r2SCAN gives substitutional platinum on the rhodium site (Pt(Rh)) in trigonal SrRh2O6 (P-31m) (1 out of 6) a N(E) within ~0.4 eV of E_F of 0.396 states/eV per atom, a spin polarisation near the Fermi level of -52.85 %, a net spin magnetic moment per cell of 10.99 μB and a largest local spin magnetic moment μ_spin of 0.945 μB.

HSE12s predicts that the (11-20) surface of MgCuP (P63mc) (3.9 Å film) (remark: doubtful: it includes the strain energy of another functional's geometry) has a specific surface energy of 1.00 J/m2.

r2SCAN predicts that monoclinic BaSrAl2Nb2O10 (C2) has a theoretical E_g of 3.57 eV.

rVV10 gives triclinic NiNb2S4TeSe (P-1) an E_form of -0.79 eV atom⁻¹.

HSE03 gives the (110) surface of Cs2Rh2NiS4 (Fmmm) (5.1 Å film) a magnetic moment of 0.22 μB/atom.

SevenNet-0 (machine-learned potential) predicts that orthorhombic La2CoPtGe4 (Amm2) has a polycrystalline shear modulus in the Voigt-Reuss-Hill approximation of 21.85 GPa, a VRH-averaged elastic modulus E of 60.83 GPa, a Poisson's ratio (Voigt–Reuss–Hill average) of 0.392, a polycrystalline longitudinal sound velocity of 3.840 km s⁻¹, a polycrystalline shear wave velocity of 1.620 km s⁻¹ and a Debye temperature derived from elastic moduli of 199.3 K.

r2SCAN predicts that substitutional tantalum on the magnesium site (Ta(Mg)) in spinel dimagnesium silicate (1 out of 8) (remark: doubtful: two programs disagree under PBEsol) has a largest local spin magnetic moment μ_spin of 0.690 μB.

r2SCAN predicts that cubic MgLaCuGa (F-43m) has a lattice constant a of 6.995 Å.

rev-vdW-DF2 predicts that a two-dimensional structure of monoclinic Bi2Sb4SeTe8 (Cm) (2-layer) (remark: doubtful) has a valence band maximum below the vacuum level of 4.99 eV.

sX-LDA gives substitutional gold on the copper site (Au(Cu)) in 3R-copper indium oxide (1 out of 7) a theoretical largest E_g near the Fermi energy of 1.595 eV and a theoretical energy gap between occupied and unoccupied states of 1.595 eV.

N12 predicts that Cd3Hg5O8 (P1) (remark: doubtful: it includes the strain energy of another functional's geometry) has an E_form of -0.51 eV atom⁻¹.

PBEsol predicts that the (101) face of tetragonal Nb4Ru5Zn (P4/mmm) (12.3 Å thick layer) has a N(E) within ~0.2 eV of E_F of 0.627 states/eV per atom.

HISS predicts that zeta′-Au5Sn has an average volume per atom of 18.3 Å^3/atom. Measurements on it find a volume of 17.88 Å³/atom (diffraction).

mBEEF predicts that substitutional aluminum on the magnesium site (Al(Mg)) in orthorhombic MgVO3 (Cmcm) (1 out of 6) has a net spin magnetic moment per cell of 6.999 μB and a largest local spin magnetic moment μ_spin of 1.812 μB.

HISS+SOC predicts that the (010) surface of AgSbSe (Pnma) (6.4 Å film) (remark: doubtful: it includes the strain energy of another functional's geometry) has a specific surface energy of 0.28 J/m2.

MS-PBEl gives the (001) face of monoclinic Mg2Pd2Ga3 (C2/m) (6.2 Å thick layer) a WF of 4.05 eV.

mBEEF gives a (010) thin film of TaRu (ca. 10 Å thick, outermost ruthenium exchanged for copper) a N(E) within ~0.2 eV of E_F of 0.784 states/eV per atom.

BEEF-vdW gives a neutral vacancy on the vanadium sublattice (v(V)) in tetragonal VCuZn6 (P4/mmm) (relative to the pure elements, supercell of 32 atoms) (remark: doubtful: it includes the strain energy of another functional's geometry) an energy of formation of -0.20 eV.

PBE0 predicts that a neutral vacancy on the lead sublattice (V(Pb)) in triclinic Pb2AuI7 (P-1) (30 atoms/cell) has a theoretical energy gap between occupied and unoccupied states of 2.154 eV.

LDA predicts that the (110) surface of LaYAgZn (F-43m) (12.9 Å film) has a theoretical E_g of 0.00 eV.

PBEsol gives a neutral vacancy on the chlorine sublattice (V(Cl)) in cubic Fr2NiCl6 (Fm-3m) (relative to the pure elements, supercell of 36 atoms) an energy of formation of 0.52 eV.

r2SCAN gives substitutional zinc on the indium site (Zn(In)) in tetragonal In4Ga3AlSe8 (P-42m) (1 out of 8) an average distance from the impurity site to the 6 nearest atoms of 2.939 Å and a volume change per atom of 2.503 %.

PBEsol+DMFT predicts that orthorhombic Zr5NbFe3Zn3 (Cmm2) has a long-time d-shell moment in the paramagnet (maximum over sites) of 0.938 μB, a largest instantaneous d-shell moment m_inst of 1.917 μB and a quasiparticle mass enhancement of 1.875.

r²SCAN+rVV10 gives substitutional magnesium on the titanium site (Mg(Ti)) in cubic TiRhCo4 (F-43m) (1 out of 4) (remark: doubtful) an energy of substitution of 1.35 eV.